MACE-MPA-0 (machine-learned potential) predicts that Cr2S3 [R-3c] has an atomic volume of 17.2 A^3/atom.
In experiments on IrSi (Pnma), the volume is 13.99 Å³/atom (diffraction). PET-MAD-S 1.6 (machine-learned potential) gives MnP-type IrSi [Pnma] an atomic volume of 14.4 A^3/atom.
r2SCAN+rVV10 gives Sn2GeCuSe4 [Pm] an atomic volume of 24.5 A^3/atom.
PET-OMat-S (machine-learned potential) gives Sn3Ge2Si7 [Cm] an atomic volume of 24.3 A^3/atom.
Measurements on unstrained LaGa2 (P6/mmm) find a volume of 23.79 Å³/atom (diffraction). AM05 gives LaGa2 [P6/mmm, No. 191] (-3.6% biaxial strain in the (11-20) plane) an atomic volume of 21.9 A^3/atom.
CHGNet 0.3.0+D3(BJ) (machine-learned potential) predicts that MgP2O6 [C2/m] has an atomic volume of 11.4 A^3/atom.
DFT-PBEsol predicts that ScNbO4 [P-4m2] has an atomic volume of 10.4 A^3/atom.
DFT-r2SCAN gives PtAuAg2 [R-3m] (-2.4% uniaxial strain along [0001]) an atomic volume of 16.5 A^3/atom.
SevenNet-0 (machine-learned potential) gives ordered SnS0.75Te0.25 [Amm2, No. 38] (+1.6% biaxial strain in the (100) plane) an atomic volume of 28.6 A^3/atom.
DFT-PBEsol gives Sr2VInAl2S8 [P-42m] an atomic volume of 23.8 A^3/atom.
DFT-r2SCAN gives Cu2HgTiS2Se2 [Fmm2] an atomic volume of 21.7 A^3/atom.
SevenNet-l3i5 (machine-learned potential) predicts that SrLa2ZrO6 [R-3, No. 148] has an atomic volume of 16.5 A^3/atom.
Measurements on C12H12Br2Cl2CuN2 (P-1) find a volume of 12.40 Å³/atom (111 K, diffraction). rVV10 predicts that C12H12Br2Cl2CuN2 [P-1, No. 2] has an atomic volume of 11.9 A^3/atom.
When NO2 (P21/c) at ambient pressure is measured, the volume is 13.54 Å³/atom (228 K, diffraction). r2SCAN+D3(BJ) predicts that nitrogen dioxide [P-1, No. 2] (at 4.5 GPa) has an atomic volume of 10.5 A^3/atom.
rVV10 predicts that C10H14O4Pd [P-1, No. 2] has an atomic volume of 9.0 A^3/atom.
DFT-PBEsol gives In5Al2Sb7 [I-4m2, No. 119] an atomic volume of 33.0 A^3/atom.
SevenNet-l3i5+D3(BJ) (machine-learned potential) gives Rb3NbO4 [I-42m, No. 121] (+1.5% biaxial strain in the (100) plane) an atomic volume of 24.5 A^3/atom.
SG4 predicts that Sn5STe4 [Imm2] has an atomic volume of 29.5 A^3/atom.
Experiment gives unstrained Au3In (Pmmn) a volume of 17.98 Å³/atom (diffraction). MACE-MPA-0 (machine-learned potential) gives Au3In [Pmmn] (+1.5% biaxial strain in the (001) plane) an atomic volume of 19.2 A^3/atom.
Experiment gives C6H4F8N2O6 (P-1) a volume of 11.69 Å³/atom (293 K, diffraction). rVV10 gives C6H4F8N2O6 [P-1, No. 2] an atomic volume of 10.5 A^3/atom.
MACE-MPA-0 (machine-learned potential) gives Cd3ZnS4 [R-3m] (at 4 GPa) an atomic volume of 18.9 A^3/atom.
DFT-r2SCAN gives Sn5TeSe4 [C2/m] (at 3 GPa) an atomic volume of 26.8 A^3/atom.
SevenNet-0 (machine-learned potential) predicts that LiMgAsO4 [I-4, No. 82] has an atomic volume of 13.7 A^3/atom.
vdW-DF-C09 gives CaMg2Au2 [I4/mmm, No. 139] an atomic volume of 22.0 A^3/atom.